Q: What does PET-OMat-S (machine-learned potential) give for AlB2-type titanium diboride (+2% biaxial strain in the (0001) plane, other dimensions held)?
A: The frequency of the lowest Γ-point optical mode (negative values denote imaginary frequencies) is 476.3 cm⁻¹.

Task: estimate the PW91 result for Al2Ru3Nb (space group No. 164).
Answer: density of electronic states g(E) within roughly 0.2 eV on either side of the Fermi level 0.465 states/eV per atom

Q: What does DFT (PBEsol) give for AlB2-type yttrium diboride?
A: The density of electronic states g(E) within roughly 0.2 eV on either side of the Fermi level is 0.330 states/eV per atom, the mean Fermi speed is 6.010 10⁵ m/s, the unscreened plasma energy averaged over polarisation directions is 5.277 eV, the intraband plasma energy for polarisation parallel to the basal plane is 5.515 eV, the Drude ħω_p (c-axis component) is 4.766 eV and the (ρλ)_avg over directions is 11.20 10⁻¹⁶ Ω m².

Task: estimate the DFT (PBEsol) result for rock-salt hafnium(III) nitride (at 3 GPa).
Answer: resistivity ρ at 300 K 11 μΩ·cm
In the lab, HfN (NaCl type, Fm-3m) at ambient pressure shows a resistivity of 32 μΩ cm.

Task: estimate the DFT (PBEsol) result for zinc-blende indium monophosphide (-0.75% uniaxial strain along [001]) (remark: without LO-TO splitting).
Answer: top zone-centre optical mode 297 cm⁻¹
In the lab, unstrained InP (zinc blende, F-43m) shows a highest zone-centre phonon of 302 cm⁻¹ (confocal micro-Raman).

Task: estimate the DFT (PBEsol) result for Ga2AgTi (space group No. 156) (remark: doubtful: the cell is unstable against strain in DFT).
Answer: elastic modulus C11 117.7 GPa, elastic modulus C12 98.78 GPa, elastic modulus C13 62.60 GPa, elastic modulus C33 154.9 GPa and elastic modulus C44 -57.84 GPa

Q: What does DFT-LDA give for CdZnO2 (space group I41/amd) (remark: doubtful: it includes the strain energy of another functional's geometry)?
A: The ΔHf is -1.3 eV/atom.

Task: estimate the DFT (PBE) result for cubic SrF2 (space group Fm-3m) (at 10 GPa).
Answer: CBM effective mass 0.51 m_e